compound, symmetry, case, theory, bulk elastic modulus [GPa], experiment
K2Cd(CN)4, "Fd-3m, no. 227", -, revPBE+D3, 13, -
goslarite (ZnSO4·7H2O), -, -, BLYP, 22, -
rutile MgF2, "P42/mnm, no. 136", -, "PBEsol, Reuss's bound at 300 K, on the crystal relaxed again in that", 92, "bulk modulus = 100.93 GPa (rutile, polycrystal, 298 K, adiabatic, ultrasonic pulse)"
Ir, -, -, r²SCAN+D3, 392, "bulk modulus = 360 GPa (fcc, powder, 298 K, XRD compression EoS fit)"
cubic Laves phase LaAl2, Fd-3m, -, hybrid DFT (HSE06), 71, bulk modulus = 69 GPa
Pb5Ge3O11, P3, -, hybrid DFT (HSE06), 32, "bulk modulus = 39.51 GPa (trigonal, single crystal, 298 K, Hill average of single-crystal constants, adiabatic, ultrasonic pulse)"
Mn2Al3Si3O11(OH)3, "P21/m, no. 11", -, rev-vdW-DF2, 137, -
AgAuTe4, P2/c, -, "r²SCAN0, Reuss's bound, as under hydrostatic pressure", 30, "bulk modulus = 41.1 GPa (low-pressure monoclinic P2/c, single crystal, 300 K, high-pressure XRD)"
CeVO4, "I41/amd, no. 141", -, "PET-OMat, Reuss's bound at 300 K, on a structure that the potential relaxed and DFT didn't", 87, "bulk modulus = 112 GPa (powder, high-pressure XRD)"
CsCl-type RuAl, -, on the r2SCAN structure, RPA, 207, "bulk modulus = 208 GPa (polycrystal, experimental column of Table 8)"
AlB2-type ScB2, P6/mmm, -, r²SCAN0, 204, "bulk modulus = 196 GPa (powder, high-pressure X-ray diffraction)"
β-NaBH4, "P42/nmc, no. 137", -, RPBE, 15, bulk modulus = 22.2 GPa (tetragonal)